First-principles data

Crystal	Space group	Theory	Atomic volume [Å³/atom]	measured
SrCaSn2TeS3	Pm	r2SCAN	28.8	-
Cr3Ga	Fm-3m	HSE12	15.1	Cr3Ga (Pm-3n): volume = 12.58 Å³/atom (diffraction)